Zn2AuPdGe2 (R3m, no. 160) by PET-OMat-S (machine-learned potential) => Hill shear modulus 9.35 GPa, E_Hill 27.09 GPa, C11 105.1 GPa, C12 81.84 GPa, C13 78.08 GPa, C33 110.9 GPa
CoCl2, two-dimensional crystal, +1% uniaxial strain along the shortest lattice vector by r2SCAN => net magnetization 1.00 μ_B/atom
pyrite-type RuSe2 by PBEsol => V/N 17.3 Å³/atom [experimental value: volume 17.41 Å³/atom (diffraction)]
MoCoNi (P3m1) by PBEsol => V/N 12.1 Å³/atom
W3MoSe8 (Imm2), +1% biaxial strain in the (001) plane by GFN1-xTB (tight binding) (remark: doubtful) => effective mass of electrons 0.82 mₑ
NbTi2N3 (P-3m1, no. 164), biaxial ε_∥ = +2.4%, (0001) plane by PBEsol => strain along the (0001) plane normal -1.995 %
1T-VLiS2 by AM05 (remark: not the ground state; doubtful: it relaxed to a cell whose proportions differ from the given one's by over 8%) => net magnetization 0.00 μ_B/atom
AlScCu2O4 (P-3m1, no. 164) by r2SCAN => V/N 11.3 Å³/atom
NiAgK2F6 (Fm-3m, no. 225) by RPBE => density of states within about 0.2 eV of the Fermi energy 0.164 states/eV per atom, spin polarization near the Fermi level 99.49 %, max. atomic spin moment m_s 1.125 μ_B
ZnCuS2 (P-4m2, no. 115), biaxial ε_∥ = -1%, (110) plane by PBE => lattice parameter a 3.743 Å, lattice parameter c 5.388 Å, mass per unit volume 4.249 g/cm³, avg. NN distance r_NN 2.293 Å, shortest Cu–neighbor distance in the first coordination shell 2.279 Å, longest center-to-vertex distance in the Cu coordination polyhedron 2.279 Å
Sr3Sn2O7 (Cmcm) by r2SCAN => V/N 14.3 Å³/atom [experimental value: volume 14.12 Å³/atom (diffraction)]
β-SiC, +3% uniaxial deformation along [110], cell otherwise fixed by GFN1-xTB (tight binding) => effective mass of electrons 0.44 mₑ [experimental value: unstrained SiC (zincblende, F-43m): electron mass 0.31 m_e]
Sc2GaN3 (I4/mmm), -3.6% uniaxial strain along [001], other dimensions held by PET-OMat-S (machine-learned potential) => E_strain 16.94 meV/atom, uniaxial stress (+ tensile, − compressive) -14.64 GPa
MoPtS4 (P2/m, no. 10), under 0.5 GPa by rev-vdW-DF2 => lattice parameter a 5.192 Å, b-axis length 3.399 Å, lattice parameter c 6.234 Å, mass per unit volume 6.330 g/cm³, avg. NN distance r_NN 2.413 Å, shortest Mo–neighbor distance in the first coordination shell 2.404 Å
InNiLi2 (F-43m, no. 216), biaxial ε_∥ = +1.2%, (111) plane by PBE => density of states within about 0.2 eV of the Fermi energy 0.463 states/eV per atom, Fermi-surface average of v_F 6.821 10⁵ m/s
BaCd2S3 (Cmmm), at 2 GPa by LDA => density of states within about 0.2 eV of the Fermi energy 0.146 states/eV per atom
InHF2 (P4/mmm, no. 123), fixed ScHF2 cell by PBE => directional harmonic mean hole mass ⟨1/m_h*⟩⁻¹ 0.603 mₑ
SnSSe (P2_1/m, no. 11), biaxial ε_∥ = -1.6%, (100) plane by PBE+D3 => theoretical minimum direct energy gap 0.781 eV
thortveitite-type In2Ge2O7 (C2/m), +3.6% biaxial strain in the (010) plane by PBE => longest center-to-vertex distance in the Ge coordination polyhedron 1.793 Å, strain along the (010) plane normal -4.129 %
AsAlO3 (R3m, no. 160), under 3 GPa by HSE06@PBE => theoretical bandgap 5.39 eV
rock-salt YSe (Fm-3m, no. 225), biaxial ε_∥ = -2.4%, (001) plane by PBEsol => lowest optical phonon frequency at Γ (imaginary shown as negative) 202.8 cm-1
alpha-PbO2-type TiO2, biaxial ε_∥ = +1.5%, (100) plane by Buckingham (force field) => E_strain 3.482 meV/atom, mean in-plane normal stress in the tension-positive convention 3.680 GPa
WHfN (Cm, no. 8) by PET-MAD-S 1.6 (machine-learned potential) => enthalpy of formation -0.86 eV per atom
cubic perovskite HgCsF3 by r2SCAN => theoretical bandgap 1.41 eV